DFT results

compound, space group, system, measured, theory, result
CuAlSi2P4, Pmn21, temperature: 300, -, "Boltzmann equation in PET-MAD, on a structure that the potential relaxed and DFT didn't", "relative coherence contribution to the lattice thermal conductivity at room temperature (BTE, machine-learned potential) 1 %; fractional four-phonon scattering rate Γ4/Γ_tot of heat-carrying phonons at room temperature from the Boltzmann transport equation (BTE) using an ML interatomic potential 6 %; phonon mean free path at 50% cumulative lattice thermal conductivity at room temperature (BTE, machine-learning potential) 258.1 nm"
PdK2H8F12, "P-1, No. 2", -, -, the Bethe-Salpeter equation (on r²SCAN's bands), Eb^BSE (lowest singlet exciton) 4.979 eV; energy spacing from the lowest singlet exciton (S1) to the first nondark one 4123 meV; singlet–triplet energy gap ΔEST 791.0 meV
Au2AcSi2, "I4/mmm, No. 139", -, -, DFT-r2SCAN, volume per atom 21 Å^3/atom
L12 Al3Sc, -, -, -, anisotropic Eliashberg theory in r²SCAN, anisotropic Eliashberg Tc (r2SCAN) 0.0 K
BaSbO3, "Pm-3m, No. 221", -, "BaSbO3 (breathing-distorted cubic perovskite, Fm-3m): highest zone-centre phonon = 672 cm⁻¹ (powder, Raman scattering)", "PET-OMAD, harmonic (on a structure that the potential relaxed and DFT didn't)", "lowest Γ-point optical phonon frequency from a machine-learned potential (negative if imaginary) 92 cm-1; maximum phonon frequency at Γ from a machine-learned interatomic potential (no NAC) 387 cm-1; minimum phonon frequency over cell-doubling q-points with a machine-learned interatomic potential (negative values denote imaginary frequencies) -567 cm-1; wavenumber of the largest imaginary mode from a machine-learned force field (written as negative, 0 if absent) -567 cm-1; maximum phonon frequency (machine-learning potential) 474 cm-1; octahedral tilt frequency ω_tilt (MLIP, negative if imaginary) -43 cm-1"
BiMgO(BO3), Pnma, -, -, r²SCAN+rVV10, modulus of rigidity 37.1 GPa; Young's modulus (Y) 94.8 GPa
InPt5Ge, "P4/mmm, No. 123", -, -, DFT-r2SCAN, volume per atom 16 Å^3/atom
Mn2CdO3, "Imm2, No. 44", -, -, r²SCAN+U, "calculated smallest direct band-gap energy Eg,dir 0.15 eV"
Ag2ScInF12, P-1, start: r²SCAN, -, GW (G₀W₀@r²SCAN), calculated band gap 2.8 eV
KI2O5F, Pc, -, -, DFT-r2SCAN, maximum longitudinal piezoelectric stress coefficient 1.74 C m⁻²; largest d33 over all crystal orientations 60.4 pC/N; maximum longitudinal piezoelectric voltage coefficient 417.7 mV m/N; largest shear piezoelectric strain constant 82.3 pC/N; dh 31.1 pC/N; largest squared coupling factor of the longitudinal thickness mode 34.5 %
Rh2LaP2, "P4/nmm, No. 129", -, -, DFT-r2SCAN, net spin moment 0.0 μB/atom
MgBi2Te3I2, "P-3m1, No. 164", -, -, r²SCAN+rVV10, density ρ 6.30 g/cm^3; energy relative to competing phases 13 meV atom⁻¹; cohesive energy 2.78 eV atom⁻¹
La2GeI2, "R-3m, No. 166", -, -, DFT-r2SCAN, CBM effective mass 0.48 m_0
Ni2YbP2, "I4/mmm, No. 139", -, -, "phonons alone in r²SCAN, at 300 K", r2SCAN electron mean free path at room temperature 11.7 nm
SnWO4, P21/c, -, -, DFT-r2SCAN, calculated Kane parameter Ep for the transition across the lowest direct bandgap 0.21 eV
LaBAs2, I-42d, -, -, DFT-r2SCAN, heat of formation -0.6 eV atom⁻¹
Al2Si5P3, "I-4m2, No. 119", -, -, "PBEsol, at 300 K with vibrations", atomic volume at room temperature with phonon contributions (PBEsol) 19.93 Å^3/atom
YSi, Pnma, -, -, "PBEsol, Reuss's bound at 300 K", PBEsol-calculated K_Reuss at room temperature 74.2 GPa
PtSbSe, "P212121, No. 19", -, -, DFT-r2SCAN, density ρ 9.75 g/cm^3; energy relative to competing phases 91 meV atom⁻¹; cohesive energy 3.99 eV atom⁻¹; electronic density of states at the Fermi level N(EF) 0.40 per eV per atom
NaGe2H2(OH), R-3m, -, -, r²SCAN+rVV10, CBM effective mass 0.10 m_0
Re2BeAlSi2, P4mm, -, -, time-dependent LDA, energy loss at the strongest EEL peak by time-dependent density functional theory 22.0 eV
LuY2IrI3, P21/m, -, -, r²SCAN+rVV10, heat of formation -1.3 eV atom⁻¹
chalcopyrite AlCuSe2, -, -, refractive index = 2.6 (chalcopyrite), "r²SCAN, of the electrons alone, at long wavelengths", real part of the refractive index 2.637; optical birefringence 0.013
CsBa2Br4Cl, I4/mcm, -, -, r²SCAN+rVV10, heat of formation -2.5 eV atom⁻¹
NaB2P2, "Pmm2, No. 25", -, -, DFT-PBEsol, net spin moment 0.0 μB/atom
NaK3P2O6F2, "P-3m1, No. 164", -, -, DFT-HSE06, εs 7
Ru2ThSi2, "I4/mmm, No. 139", -, -, "phonons alone in PBEsol, at 300 K", electron mean free path λ (300 K) 7.9 nm
RbGeBr3, "Pna21, No. 33", -, -, DFT-r2SCAN, heat of formation -1.2 eV atom⁻¹
SnTiO4, "C2/m, No. 12", -, -, r²SCAN+rVV10, volume per atom 12 Å^3/atom
BaUO2Br5F, P1, -, -, DFT-r2SCAN, volume per atom 32 Å^3/atom
In2RhMg2, "I4/mmm, No. 139", -, -, DFT-r2SCAN, heat of formation -0.3 eV atom⁻¹
GaYTe, "P-3m1, No. 164", -, -, DFT-r2SCAN, volume per atom 30 Å^3/atom